Benchmark for LiY3Si2O8F2 (C2/c)

### Volume
| source | value | notes |
|---|---|---|
| r2SCAN | 11.79 Å³/atom | calculated |
| lab | 11.80 Å³/atom | 293 K, diffraction |